TaScH2 (No. 47), +1.5% isotropic strain within the (001) plane | PBEsol | mean density of states in a window of roughly ±0.2 eV centred on E_F 0.409 states/eV per atom | average v_F 3.477 10⁵ m/s | E(ε) − E(0) 3.275 meV atom⁻¹ | direction-averaged in-plane stress σ_ip (positive for tension) 2.993 GPa
antiperovskite InY3C, -1.2% isotropic strain within the (110) plane | PBEsol | E(ε) − E(0) 4.508 meV atom⁻¹ | direction-averaged in-plane stress σ_ip (positive for tension) -2.423 GPa
SbGaP2 (No. 115) | WC+SOC | mean density of states in a window of roughly ±0.2 eV centred on E_F 0.463 states/eV per atom | average v_F 5.264 10⁵ m/s
rock-salt YN (Fm-3m) | r2SCAN | Poisson's ratio ν_H in the Hill approximation 0.198 | longitudinal acoustic velocity (polycrystalline average) 7.655 km s⁻¹ | transverse elastic wave velocity in the polycrystal 4.696 km s⁻¹ | Debye temperature from elastic constants 630.4 K
Al3P2As (No. 25), under +1.2% shear between [001] and [100] | PBEsol | hole effective mass (harmonic mean over directions) 0.306 m0
Ge2Si3C5 (P3m1) | GW (G₀W₀@PBE) | theoretical bandgap energy 2.60 eV
rock-salt ZrC (Fm-3m) | LDA | transverse elastic wave velocity in the polycrystal 5.084 km s⁻¹ | Debye temperature from elastic constants 719.9 K; vs experimental value: Debye temperature = 699 K (experimental value quoted from Chang)
CaCl2 (Fm-3m) | PBE | lowest zone-centre optic mode frequency (negative when imaginary) 142.9 1/cm | average high-frequency dielectric constant 3.095 | n_∞ (orientational average) 1.759 | n_e − n_o 0.000; vs experimental value: CaCl2 (hydrophilite, Pnnm): refractive index = 1.605 (at 589 nm)
Zn3CuNi2 (No. 123), +1% isotropic strain within the (110) plane | AM05 | mean density of states in a window of roughly ±0.2 eV centred on E_F 0.354 states/eV per atom
niobium diselenide, two-dimensional (2D) nanosheet, under an in-plane biaxial strain of +1.5% | r2SCAN | E_vac − E_F 5.75 eV
ZnCu2GeTe4 (No. 82), -0.8% isotropic strain within the (001) plane | LDA | theoretical bandgap energy 0.00 eV
GaInO3 (No. 155) | PBE (remark: without LO-TO splitting) | ω_max(Γ) 598 1/cm